Computed values

crystal; symmetry; case; method; remark; volume [Å³/atom]; measured
MgZnS2; Cc; -; r2SCAN; -; 21.0; -
HfFeRhTl; F-43m; -; MACE-MPA-0 (machine-learned potential); -; 16.6; -
C4H4N6Te5; P21/c, monoclinic; -; HSE06+D3; -; 19.7; -
TiMoSe2Te2; P3m1, trigonal; -; r2SCAN+rVV10; -; 24.1; -
Co3PtNi2; I41/amd, tetragonal; +2.4% (001) biaxial strain; PET-OMat-S (machine-learned potential); -; 11.9; -
nickel dibromide (NiBr2); Pa-3, cubic; -; r2SCAN; "not the ground state; doubtful"; 20.2; NiBr2 (R-3m): volume 24.21 Å³/atom (diffraction)
PdGaSn; P4mm, tetragonal; under an applied pressure of 4 GPa; r2SCAN; -; 17.9; -
Cs2RbTaS2Se2; Fmm2, orthorhombic; -; PET-OMat-S (machine-learned potential); -; 39.5; -
EuSrTi2O6; I-42m, tetragonal; -1.5% (001) biaxial strain; MACE-MPA-0 (machine-learned potential); -; 12.0; -
ZnSnCl6; P-3, trigonal; -; PET-MAD-S 1.6+D3(BJ) (machine-learned potential); -; 23.7; -
Ni4Cu3; I4/mmm, tetragonal; -1.5% (001) biaxial strain; MACE-MPA-0 (machine-learned potential); -; 11.2; -
MgSnSb2; I-42d; -; PBEsol; -; 34.4; -
Na2SnI4; Cmmm, orthorhombic; -; WC; -; 37.5; -
HfZr2PtAu2Al3; Amm2, orthorhombic; -; OFR2; -; 17.8; -
Ba2Pd3Bi3; Immm, orthorhombic; -; PET-OMat-S (machine-learned potential); -; 29.4; -
iron monotelluride (FeTe); P63/mmc, hexagonal; -; PET-OMat-S (machine-learned potential); -; 19.1; volume 17.67 Å³/atom (diffraction)